Calculated properties

r2SCAN meta-GGA gives hexagonal W2InC (P63/mmc) a ΔHf of 0.31 eV per atom.
r2SCAN+rVV10 gives cubic MoCl3 (Pm-3m) a ΔHf of -0.98 eV per atom. Experiment gives MoCl3 (phase not stated) a formation enthalpy of -92.5 kcal/mol (298 K).
r2SCAN meta-GGA gives Ti5Be2B4 (Immm) a ΔHf of -0.66 eV per atom.
r2SCAN+rVV10 gives monoclinic (C2H3N)2(Br2) (C2/m) a ΔHf of -0.01 eV per atom.
r2SCAN meta-GGA predicts that monoclinic Mn2NF (Cm) has a ΔHf of -1.29 eV per atom.
r2SCAN+rVV10 predicts that cubic double perovskite NaBa2OsO6 has a ΔHf of -2.27 eV per atom.
r2SCAN meta-GGA gives orthorhombic Ba2CrO4 (Pnma) a ΔHf of -2.78 eV per atom.
r2SCAN+U predicts that orthorhombic RbCoF4 (Cmcm) has a ΔHf of -2.48 eV per atom.
r2SCAN+D4 gives monoclinic AsSBr (P21/c) a ΔHf of -0.32 eV per atom.
r2SCAN meta-GGA gives triclinic Ba3Si2B6O16 (P-1) a ΔHf of -2.92 eV per atom.
r2SCAN meta-GGA gives tetragonal MoSn2 (I4/mcm) a ΔHf of 0.07 eV per atom.
r2SCAN meta-GGA predicts that rhombohedral LiNb4S8 (R3m) has a ΔHf of -1.32 eV per atom.
DFT (PBE) gives rhombohedral TbMg6 (R-3m) (without spin polarization) a ΔHf of -0.03 eV per atom.
r2SCAN meta-GGA gives hexagonal Lu3NiAl5 (P-62m) a ΔHf of -0.59 eV per atom.
r2SCAN meta-GGA gives tetragonal LiPb2CuO4 (I4mm) a ΔHf of -1.12 eV per atom.
r2SCAN0 gives YGaF6 (Fm-3m) a ΔHf of -3.78 eV per atom.
r2SCAN+rVV10 gives tetragonal NaMgAs (P4/nmm) a ΔHf of -0.78 eV per atom.
r2SCAN meta-GGA gives tetragonal Rb3La2Ir2O12 (P-4m2) a ΔHf of -1.70 eV per atom.
r2SCAN meta-GGA gives trigonal La2O2(CN2) (P-3m1) a ΔHf of -2.33 eV per atom.
r2SCAN+U gives tetragonal Rb2NiF5 (P4/mmm) a ΔHf of -2.57 eV per atom.
r2SCAN+U gives triclinic Rb4NiO5 (P-1) a ΔHf of -1.16 eV per atom.
DFT (PBE) gives MgHf2Ta4Rh4 (R-3m) a ΔHf of -0.53 eV per atom.
DFT-LDA predicts that cubic TlSb (Pm-3m) has a ΔHf of 0.15 eV per atom.
DFT (PBE) gives rhombohedral CsGdS2 (R-3m) a ΔHf of -1.85 eV per atom.
r2SCAN meta-GGA gives Li7Rh6IrB4 (Cmmm) a ΔHf of -0.43 eV per atom.
DFT (PBE) predicts that hexagonal LiAlO2 (P63mc) has a ΔHf of -2.66 eV per atom. In the lab, LiAlO2 (P41212) shows a formation enthalpy of -1190 kJ/mol (298 K, Kubaschewski's thermochemical tables).
r2SCAN meta-GGA predicts that monoclinic ScC2O4Br3 (C2/m) has a ΔHf of -1.54 eV per atom.
r2SCAN meta-GGA gives orthorhombic CsAgO2 (Cmcm) a ΔHf of -0.77 eV per atom.
r2SCAN meta-GGA gives rhombohedral Ac2CuFeO6 (R-3) a ΔHf of -2.56 eV per atom.
r2SCAN+U gives rhombohedral Zn3Fe3O8 (R-3m) a ΔHf of -1.57 eV per atom.
HSE06+D3 gives Cs5(O2)F5 (C2/m) a ΔHf of -2.31 eV per atom.
r2SCAN meta-GGA predicts that tetragonal Ti4TaSi3 (I4/mcm) has a ΔHf of -0.74 eV per atom.